Task: estimate the GW (G0W0 from LDA) result for LiCaF3 (space group Pm-3m).
Answer: calculated lowest direct bandgap 10.71 eV

Q: What does DFT-PBE give for indium(II) telluride (space group P-6m2)?
A: The calculated lowest direct bandgap is 0.216 eV.
Experiment gives InTe (I4/mcm) a band gap of 0.22 eV (polycrystal, optical absorption).

Q: What does GW (G0W0 from PBE) give for PbFCl-type CaFCl (at a pressure of 5 GPa)?
A: The calculated lowest direct bandgap is 8.798 eV.

Task: estimate the r2SCANh result for SnGeSi6 (space group P-42m).
Answer: calculated lowest direct bandgap 0.763 eV

Q: What does PBE+D3(BJ) give for chalcopyrite cadmium silicon diarsenide (ε_biax = +3% in the (001) plane)?
A: The calculated lowest direct bandgap is 0.311 eV.
When unstrained CdSiAs2 (chalcopyrite, I-42d) is measured, the band gap is 1.55 eV.

Q: What does PBE0 give for SnTiPb2O6 (space group Amm2) (shear strain of +2.25% between the [001] and [010] directions)?
A: The calculated lowest direct bandgap is 3.945 eV.

Task: estimate the DFT-HSE06 result for Hf2ZrTiO8 (space group P-42m) (+0.75% biaxial strain in the (001) plane).
Answer: calculated lowest direct bandgap 5.192 eV

Task: estimate the TPSS result for NbBiCa2O6 (space group I4/m) (at the lattice parameters of Sr2BiNbO6).
Answer: calculated lowest direct bandgap 2.244 eV

Task: estimate the GW (G0W0 from PBE) result for ordered GeS0.25Se0.5Te0.25 (space group Pm) (ε_biax = +1% in the (001) plane).
Answer: calculated lowest direct bandgap 0.993 eV

Task: estimate the PBE0 result for ordered In0.5Al0.5P0.5As0.5 (space group Pmm2) (ε_biax = +2.4% in the (001) plane).
Answer: calculated lowest direct bandgap 2.176 eV

Task: estimate the DFT-HSE06 result for Hf2BiKO6 (space group Amm2).
Answer: calculated lowest direct bandgap 5.292 eV

Task: estimate the DFT-HSE06 result for ZnMnO3 (space group R32).
Answer: calculated lowest direct bandgap 3.034 eV and highest spin magnetic moment among all atomic sites 2.572 Bohr magnetons

Q: What does PBE+D3(BJ) give for gallium(I) chloride (space group R-3m)?
A: The calculated lowest direct bandgap is 2.009 eV.

Task: estimate the DFT-HSE06 result for rubidium bromide (space group Fm-3m) (at the lattice parameters of KBr).
Answer: calculated lowest direct bandgap 5.700 eV
In experiments on unstrained RbBr (Fm-3m), the band gap is 7.7 eV (single crystal).

Task: estimate the DFT (LDA) result for wurtzite cadmium(II) telluride (space group P6_3mc).
Answer: calculated lowest direct bandgap 0.564 eV
In experiments on CdTe (hexagonal, P63mc), the optical gap is 1.41 eV (SILAR-grown polycrystalline film, 272 nm thick, grain size about 22 nm).

Q: What does HSE06@PBE give for ordered SnSe1.25S0.75 (space group Cm) (uniaxial [100] strain of -1%)?
A: The calculated lowest direct bandgap is 1.067 eV.

Task: estimate the DFT-r2SCAN result for titania (space group C2/m) (at the lattice parameters of ZrO2) (remark: doubtful: a control may not isolate what it is meant to, or may not be quite as described).
Answer: calculated lowest direct bandgap 2.699 eV
As measured, unstrained TiO2 (anatase, I41/amd) has a smallest direct gap of 3.5 eV.

Task: estimate the GW (G0W0 from LDA) result for WO3 (space group Pm-3m) (+1% biaxial strain in the (110) plane).
Answer: calculated lowest direct bandgap 2.282 eV
Experiment gives unstrained WO3 (P21/c) a smallest direct gap of 3.5 eV (direct optical gap, photoelectrochemical).

Task: estimate the DFT (LDA) result for Al5GaAs6 (space group Cm) (uniaxial [100] strain of +2%).
Answer: calculated lowest direct bandgap 0.984 eV

Q: What does PBE0@PBE give for GaAl2P3 (space group Cm) (+1.5% uniaxial strain along [001])?
A: The calculated lowest direct bandgap is 3.185 eV.

Q: What does PBE+D3(BJ) give for BiSbS3 (space group Cm)?
A: The calculated lowest direct bandgap is 0.624 eV.

Q: What does DFT-HSE06 give for B2NP (space group P-4m2)?
A: The calculated lowest direct bandgap is 1.336 eV.

Task: estimate the DFT-PBE result for HgK4As2 (space group R-3m).
Answer: calculated lowest direct bandgap 0.765 eV

Task: estimate the DFT-HSE06 result for NaNbO3 (space group R3m) (+1.5% biaxial strain in the (0001) plane).
Answer: calculated lowest direct bandgap 4.918 eV
Experimentally, unstrained NaNbO3 (Pbcm) has a smallest direct gap of 4.45 eV (295 K, spectroscopic ellipsometry).

Task: estimate the PBE0 result for ordered Cd0.2Mg0.8S (space group R3m).
Answer: calculated lowest direct bandgap 4.058 eV

Task: estimate the DFT-PBEsol result for lead titanium oxide (space group Pm-3m) (at the lattice parameters of PbCrO3).
Answer: calculated lowest direct bandgap 1.425 eV

Q: What does SCC-DFTB (tight binding) give for Si (space group I-43m) (at 1.5 GPa)?
A: The calculated lowest direct bandgap is 2.856 eV.
As measured, Si (phase not stated) at ambient pressure has a smallest direct gap of 3.4 eV (4.2 K, at the Γ point).

Q: What does DFT-PBEsol give for Sc3GaZn2O8 (space group R-3m) (at the lattice parameters of Zn2GaAl3O8)?
A: The calculated lowest direct bandgap is 3.498 eV.

Q: What does GW (G0W0 from PBE) give for Al3PAsSb (space group P3m1) (at 6 GPa)?
A: The calculated lowest direct bandgap is 1.405 eV.

Q: What does GW (G0W0 from PBE) give for rock-salt strontium monotelluride?
A: The calculated lowest direct bandgap is 3.591 eV.
As measured, it has a smallest direct gap of 3.6 eV (optical spectroscopy).

Q: What does HSE06@PBE give for chalcopyrite MgSiN2 (space group I-42d) (+1% uniaxial strain along [001])?
A: The calculated lowest direct bandgap is 4.998 eV.
As measured, MgSiN2 (Pna21) has a smallest direct gap of 6.35 eV (film, optical transmittance).

Task: estimate the DFT-HSE06 result for ordered K1.5Na0.5CrO4 (space group P-3m1) (uniaxial [0001] strain of -2%).
Answer: calculated lowest direct bandgap 4.291 eV